Simulation summary

MACE-MPA-0 (machine-learned potential) run on LaZrBiO6 (P312) finished: V/N = 15.7 Å³/atom
HSE06 run on Ag2La2ON3 (Pm) finished: ΔH_f = -0.40 eV atom⁻¹
LDA run on Ge3S2Se (Cmcm) finished: calculated band gap = 0.31 eV
SevenNet-l3i5 (machine-learned potential) run on YCoH6 (R-3m) (remark: without LO-TO splitting) finished: highest optical phonon frequency at Γ = 2015 cm⁻¹
r2SCAN run on ScSbO4 (Cmmm) finished: direction-averaged hole mass m_h (harmonic mean) = 1.687 m0
rVV10 run on PtSe2I6 (P-1) (remark: doubtful) finished: a-axis length = 4.586 Å, b = 7.696 Å
r²SCAN+rVV10 run on Y2Mn2FeCoGe4 (C222) finished: N(E) within ~0.2 eV of E_F = 0.485 states/eV per atom, spin polarization around the Fermi energy = -17.60 %, largest atomic spin magnetic moment = 3.525 μ_B
PET-OMAD-S (machine-learned potential) run on MgAg2GeS4 (P-42m) finished: VRH shear modulus G = 18.95 GPa, Young's modulus E in the Hill approximation = 51.62 GPa, c11 = 78.21 GPa, c12 = 53.63 GPa, c13 = 54.40 GPa, c33 = 79.75 GPa
r2SCAN run on RaAl2H6 (R3m) finished: lowest optical-branch frequency at the BZ center (negative for an imaginary mode) = -383.4 cm⁻¹, mean high-frequency relative permittivity = 3.543, direction-averaged n(0) = 1.882, refractive index difference n_e − n_o = -0.058
MACE-MPA-0 (machine-learned potential) run on CaPtLi2 (P4/mmm) finished: c44 = 16.17 GPa, Poisson's ratio from the Hill-averaged bulk and shear moduli = 0.273, polycrystalline longitudinal sound velocity = 3.502 km/s, shear sound speed (polycrystalline) = 1.957 km/s, θ_D from elastic constants = 240.5 K
PBEsol run on Eu2Bi3 (Immm) finished: spin polarization around the Fermi energy = 84.04 %, VRH shear modulus G = 23.57 GPa, Young's modulus E in the Hill approximation = 59.87 GPa, largest atomic spin magnetic moment = 6.798 μ_B, Poisson's ratio from the Hill-averaged bulk and shear moduli = 0.270, polycrystalline longitudinal sound velocity = 2.777 km/s
HSE06 run on W4Mo (Fmmm) finished: V/N = 15.7 Å³/atom
r2SCAN run on In3AsS2 (Immm), keeping the Sc3AsS2 lattice finished: N(E) within ~0.2 eV of E_F = 0.243 states/eV per atom
PET-OMAD-S (machine-learned potential) run on w-aluminum nitride, (11-20) biaxial strain, ε = -0.75% finished: V/N = 10.4 Å³/atom; vs experimental value: unstrained AlN (P63mc): volume 10.43 Å³/atom (diffraction)
rVV10 run on CdSn2Br6 (C2/m) finished: B_0 = 22 GPa
PET-OMAD-S (machine-learned potential) run on ordered Ga0.2Al0.8P (I-4m2) finished: VRH shear modulus G = 43.16 GPa, Young's modulus E in the Hill approximation = 110.2 GPa, c11 = 148.4 GPa, c12 = 34.84 GPa, c13 = 62.58 GPa, c33 = 120.8 GPa
OFR2 run on YZrBi (P4/nmm) finished: V/N = 25.9 Å³/atom
PBEsol+SOC run on CdAu2GeS2Se2 (C2) finished: calculated band gap = 1.00 eV
r2SCAN run on Nb4VC2N3 (P-6m2) finished: V/N = 10.7 Å³/atom
HSE06+D3 run on SbNS2Cl6 (Immm) finished: V/N = 27.3 Å³/atom; vs experimental value: volume 26.22 Å³/atom (diffraction)
optB88-vdW run on PtCl2Br2 (P2/m) finished: V/N = 24.6 Å³/atom
LAK run on MgCdTe2 (P-4m2), +1.2% biaxial strain in the (001) plane finished: strain energy = 1.086 meV per atom, average in-plane normal stress (+ tensile, − compressive) = 0.429 GPa
PET-OMat-S (machine-learned potential) run on CsSbBr6 (R-3) finished: V/N = 41.2 Å³/atom
r2SCAN run on MgLu2SnO6 (R-3) finished: static dielectric constant ε_0 = 12.4